crystal	space group	theory	computed VBM–CBM gap [eV]	expt.
tetragonal BaSi2	P4_2/nmc	LAK	1.84	BaSi2 (Pnma): band gap = 1.24 eV (diffuse reflectance)